Computed values

## InYSb2N4 (Pmm2)
AM05 results
N(E) within ~0.2 eV of EF: 0.159 states/eV per atom

## beta-H2CdO2, -2.4% (0001) biaxial strain, out-of-plane dimension fixed
GW (G0W0 from PBE) results
theoretical band gap: 3.4 eV
expt.: H2CdO2 (P-3m1): band gap = 4.45 eV (nanostructure, 40 nm, optical absorption)

## ScPb2NbO6 (Amm2), +1% (100) biaxial strain
DFT-PBE results
longest Pb bond length in the first coordination shell: 2.461 Å
out-of-plane strain normal to (100): -0.672 %

## L12 TaIr3, +1.5% (001) biaxial strain
vdW-DF-C09 results
N(E) within ~0.2 eV of EF: 0.383 states/eV per atom
average vF: 6.006 10⁵ m/s
strain energy per atom: 11.85 meV atom⁻¹
⟨σ∥⟩ (tension positive): 8.364 GPa

## GaGeSbSe4 (I-4m2)
MACE-MPA-0 (machine-learned potential) results
average volume per atom: 25 A^3/atom

## Pb4C3Ge (P-4m2)
revPBE+D3(BJ) results
remark: doubtful
N(E) within ~0.2 eV of EF: 0.191 states/eV per atom

## TiNiSi2 (P4/mmm)
DFT-PBEsol results
average volume per atom: 12 A^3/atom

## Sr2OTe (R-3m)
DFT-PBE results
average volume per atom: 27 A^3/atom

## Sc2In2Al3N7 (R3m), -1.5% (0001) biaxial strain
DFT-PBEsol results
average volume per atom: 10 A^3/atom

## zinc-blende NbN (F-43m)
DFT (r2SCAN) results
N(E) within ~0.2 eV of EF: 0.669 states/eV per atom
average vF: 3.863 10⁵ m/s

## ordered Zr0.5Ti0.5O2 (R-3m)
DFT (LDA) results
average volume per atom: 10 A^3/atom

## antiperovskite Ca3PbO (Pm-3m)
SevenNet-0+D3(BJ) (machine-learned potential) results
E_f: -1.7 eV/atom

## SrHfO3 (P4mm), at 10 GPa
RPBE+SOC results
remark: doubtful: it includes the strain energy of another functional's geometry
enthalpy relative to the R3m phase: -0.020 meV atom⁻¹

## β-GaN
PBE+D3(BJ)+SOC results
average volume per atom: 12 A^3/atom
expt.: GaN (P63mc): volume = 11.52 Å³/atom (diffraction)

## As2TaNb3Ge4Sb2 (I4mm)
r2SCAN+rVV10 results
N(E) within ~0.4 eV of EF: 0.243 states/eV per atom

## PtCu6Al (R-3m)
EAM (force field) results
average volume per atom: 13 A^3/atom

## Sr2CuO2Br (R-3m)
MACE-MPA-0 (machine-learned potential) results
E_f: -2.2 eV/atom

## GaP (R-3m), +3.6% biaxial strain in the (0001) plane, other dimensions held
DFT-PBEsol results
remark: doubtful
static εr: 15
expt.: unstrained GaP (cubic, F-43m): static permittivity = 11.1

## MnBN2 (P-3m1), pressurized to 8 GPa
TPSS results
remark: doubtful
DOS spin polarization near EF: -35.27 %
maximum spin magnetic moment on a single atom: 0.745 μB

## MoCoNiSi6 (I4mm), +3% biaxial strain in the (001) plane, other dimensions held
PET-OMAD-S (machine-learned potential) results
strain energy per atom: 24.96 meV atom⁻¹
⟨σ∥⟩ (tension positive): 9.170 GPa

## VWMo2Si8 (I-4m2)
PET-OMAD-S (machine-learned potential) results
remark: without LO-TO splitting
highest phonon wavenumber at q = 0 (without LO–TO splitting): 414 cm⁻¹

## Hf2ZrMoN4 (P-6m2), P-6m2 order with 0% unlike pairs
DFT-PBEsol results
N(E) within ~0.4 eV of EF: 0.398 states/eV per atom
energy relative to the P3m1 ordering: 2.521 meV atom⁻¹

## CaTiO3 (R3m)
rigid-ion Morse (force field) results
remark: doubtful
lowest q = 0 optical phonon frequency ν_opt (minus sign if imaginary): 129.5 cm⁻¹

## BiAs (R3m)
DFT (r2SCAN) results
theoretical band gap: 0.0 eV

## ZrSi3O8 (C2/m)
DFT-PBE results
average volume per atom: 9 A^3/atom

## In2Ga3P2As3 (Cm)
MACE-MPA-0 (machine-learned potential) results
average volume per atom: 25 A^3/atom

## RuWCN (P-6m2), pressurized to 6 GPa
DFT-PBEsol results
average volume per atom: 10 A^3/atom

## K2CaC2O6 (R-3m), -3% biaxial strain in the (10-10) plane
MACE-MPA-0 (machine-learned potential) results
average volume per atom: 14 A^3/atom
expt.: unstrained K2CaC2O6 (R-3m): volume = 13.80 Å³/atom (diffraction)

## NbIr3 (Pm-3m)
DFT (r2SCAN) results
N(E) within ~0.2 eV of EF: 0.347 states/eV per atom
average vF: 6.492 10⁵ m/s
arithmetic mean of the Voigt and Reuss shear moduli: 217.8 GPa
E_VRH: 535.9 GPa
C11: 554.3 GPa
C12: 219.1 GPa

## SbGaAl2N4 (P3m1)
PET-OMat-S (machine-learned potential) results
E_f: -0.6 eV/atom

## Pd3Pt3Si2 (Pmmm)
DFT (LDA) results
E_f: -0.5 eV/atom

## MgGa2S2Se2 (C2)
HSE06@PBE results
theoretical band gap: 3.2 eV